Calculated properties

In7GaAl2P6As4 (C2, no. 5) / PET-OMAD-S (machine-learned potential) / volume: 24.9 Å³/atom
SrMg5In6 (Cmmm) / DFT-r2SCAN / volume: 24.4 Å³/atom
Al3GaO4 (C2, no. 5) / DFT-r2SCAN / volume: 12.8 Å³/atom
BaZnSe2 (Pnma) / PET-MAD-S 1.6 (machine-learned potential) / volume: 29.4 Å³/atom
FeBiSbF8 (Cm, no. 8) / r²SCAN+rVV10 / volume: 14.2 Å³/atom
HgIn2PbBr4 (C2/m, no. 12) / DFT-PBEsol / volume: 31.0 Å³/atom
MgCdSeTe (R3m, no. 160) / PBEsol+D3 / volume: 29.7 Å³/atom
TbB6 (Pm-3m, no. 221) / PET-OMat-S (machine-learned potential) / volume: 9.8 Å³/atom
Mg2LaZn2Sn2 (R-3m) / DFT-PBEsol / volume: 22.3 Å³/atom
Ac4O4Br3Cl (I4mm, no. 107) / DFT-r2SCAN / volume: 23.0 Å³/atom
Sc8C2N3 (C2/m, no. 12) / PET-OMAD-S (machine-learned potential) / volume: 14.7 Å³/atom
Fe7Si (I4/mmm, no. 139) / DFT-PBEsol / volume: 10.7 Å³/atom
CrMo2Au12 (I4/m, no. 87) / DFT-PBEsol / volume: 16.6 Å³/atom
Pd2CuSn4 (C2/m, no. 12) / PET-MAD-S 1.6 (machine-learned potential) / volume: 20.9 Å³/atom
Ti5TaCo4 (P4/mmm, no. 123) / DFT-PBEsol / volume: 13.5 Å³/atom
BaTlAs (P3m1) / r²SCAN+D4 / volume: 33.4 Å³/atom
Sc2GaAlAs4 (Amm2, no. 38) / DFT-r2SCAN / volume: 25.7 Å³/atom
FeNb2S6 (C2/m) / rVV10 / volume: 19.6 Å³/atom
BaPdSe2 (Cmcm, no. 63) / AM05 / volume: 28.1 Å³/atom
Rh2Sn (Pnma, no. 62) / MACE-MPA-0 (machine-learned potential) / volume: 16.0 Å³/atom [experiment: volume 15.94 Å³/atom (diffraction)]
Mg7ScRh2Ag6 (I4mm) / r²SCAN+rVV10 / volume: 17.2 Å³/atom
Ba3HfZrO7 (Cmcm, no. 63) / DFT-PBEsol / volume: 15.6 Å³/atom
Nb3W2Mo (P4/mmm) / DFT-PBEsol / volume: 16.4 Å³/atom
Sr6RhGa2 (P-62m) / DFT-PBEsol / volume: 32.8 Å³/atom
Ru3Ge (P63/mmc, no. 194) / rev-vdW-DF2 / volume: 14.1 Å³/atom
Sc3CuZn3Si2 (P-62m) / PET-OMat-S (machine-learned potential) / volume: 16.5 Å³/atom
Ba4Pd8As4Bi3Sb (Amm2, no. 38) / DFT-PBEsol (remark: doubtful: it relaxed to a cell whose proportions differ from the given one's by over 8%) / volume: 22.9 Å³/atom
HfZrNi4Cu6 (Immm, no. 71) / DFT-r2SCAN / volume: 13.0 Å³/atom
TiNi (Immm, no. 71) / DFT-r2SCAN / volume: 13.6 Å³/atom [experiment: TiNi (P21/m): volume 13.69 Å³/atom (diffraction)]
InSnSb (R3m, no. 160) / DFT-r2SCAN / volume: 29.8 Å³/atom
Fr2NaLi3P2 (Pm, no. 6) / DFT-HSE06 / volume: 27.6 Å³/atom
La4OsRhFe2Si8 (Cm) / DFT-PBEsol / volume: 18.1 Å³/atom